Calculated properties

[DFT-r2SCAN] BiFeO3 (P4mm): maximum spin magnetic moment on a single atom = 3.937 Bohr magnetons [experiment: BiFeO3 (R3c): ordered moment = 3.75 μB (for Fe)]
[DFT-PBEsol] NaICl₂ (R3̄m, rhombohedral): enthalpy of formation = -1.0 eV atom⁻¹
[PET-MAD-S 1.6 (machine-learned potential)] Heusler LuCu₂In, at 15 GPa: volume = 15 Å3/atom [experiment: LuCu2In (Fm-3m) at ambient pressure: volume = 17.24 Å³/atom (diffraction)]
[SevenNet-l3i5 (machine-learned potential)] Ru4GeSi3 (R3): volume = 14 Å3/atom
[DFT-PBEsol] AuSi₂Sb₂ (C2/c, monoclinic): density of states within about 0.2 eV of the Fermi energy = 0.285 states/eV per atom
[MS2] Te (Pm3̄m, cubic), +1.5% biaxial strain in the (110) plane, other dimensions held: density of states within about 0.2 eV of the Fermi energy = 0.575 states/eV per atom, strain energy = 5.100 meV per atom, average in-plane stress (σxx + σyy)/2 (tensile > 0) = 1.837 GPa
[DFT (LDA)] Ag₃Sb₃Bi₂ (Pm, monoclinic), at 1.5 GPa: density of states within about 0.2 eV of the Fermi energy = 0.393 states/eV per atom
[DFT (LDA)] SnSi₅C₆ (P3m1, trigonal), +1.5% uniaxial strain along [11-20]: theoretical lowest direct band-gap energy E_dir = 2.444 eV
[PBE0] Ga₆Te₃Se₂S, sheet, +6% uniaxial strain along a shortest lattice vector, other dimensions held: theoretical lowest direct band-gap energy E_dir = 2.223 eV
[MACE-MPA-0 (machine-learned potential)] CsPbSnCl₅ (Fmmm, orthorhombic): minimum optical phonon frequency ω_min at the Γ point (imaginary modes negative) = -60.20 1/cm
[DFT-r2SCAN] BaSrTi₂O₆ (Fm3̄m, cubic): volume = 12 Å3/atom
[DFT-PBEsol] PtCuAl₄ (Cmmm, orthorhombic), at 6 GPa: volume = 16 Å3/atom